According to optB88-vdW, Co2NiSi6 [P-3m1] has a density of states N(E) averaged over approximately E_F ± 0.2 eV of 0.238 states/eV per atom.

When unstrained CoFe (Pm-3m) is measured, the volume is 11.66 Å³/atom (diffraction). At the LDA level, CoFe [Cmmm] (+0.75% uniaxial strain along [001]) shows an average volume per atom of 10.7 Å3/atom.

At the GGA-PBE level, Sr2ZrTiO6 [I4/m] shows a theoretical density of 5.161 g/cm3, an avg. NN distance r_NN of 2.125 angstrom, a unit-cell edge length a of 5.688 angstrom, a cell length c of 8.162 angstrom and an average of the 6 shortest interatomic distances from the Zr site of 2.098 angstrom.

Measurements on unstrained CuAl0.5Ga0.5O2 (alloy, R-3m) find a band gap of 2.84 eV (optical absorption). At the GGA-PBEsol level, trigonal Cu2GaAlO4 [P-3m1, #164] (+2% strain along the [0001] axis, no transverse cell relaxation) shows a calculated band gap E_g of 1.19 eV.

At the CHGNet 0.3.0 (machine-learned potential) level, triclinic CdZnNbVO7 [P1, #1] ((001) plane strained biaxially by -1%) shows an average volume per atom of 14.7 Å3/atom.

According to PET-OMat-S (machine-learned potential), orthorhombic NbTi3O8 [Immm, #71] has a Hill shear modulus of 97.58 GPa and a Hill Young's modulus E_H of 253.1 GPa.

According to PET-MAD-S 1.6 (machine-learned potential), Cd3ZnS4 [Pm] (-0.5% biaxial strain in the (001) plane) has an average volume per atom of 23.6 Å3/atom.

At the GGA-PBE level, tetragonal RbCd2AsTe [I-4m2, #119] shows an E_f of -0.35 eV/atom.

According to PBEsol+D3, spinel Si3N4 (remark: doubtful: it includes the strain energy of another functional's geometry) has a total energy with respect to the P31c structure of 3.26 meV/atom.

At the LDA level, Li2N2S3O3 [C2] (+1% uniaxial strain along [100]) shows an electron effective mass m* of 1.15 m₀.

In experiments on SiO2 (P1), the density is 2.281 g/cm³ (α-tridymite, triclinic (pseudo-orthorhombic)). According to GGA-PBEsol, SiO2 [P1] has a unit-cell edge length a of 4.938 angstrom, a unit cell dimension b of 7.110 angstrom, a cell length c of 7.120 angstrom, a theoretical density of 1.927 g/cm3, an avg. NN distance r_NN of 1.622 angstrom and a smallest separation between any silicon atom and another atom of 1.611 angstrom.

At the GGA-PBEsol level, a 2D slab of VSnSe3S shows a unit-cell edge length a of 3.448 angstrom, a unit cell dimension b of 6.521 angstrom, an avg. NN distance r_NN of 2.448 angstrom, an out-of-plane distance between the outermost atoms of 3.088 angstrom, a d_min(S–first shell) of 2.272 angstrom and a maximum distance from S to its first-shell neighbors of 2.272 angstrom.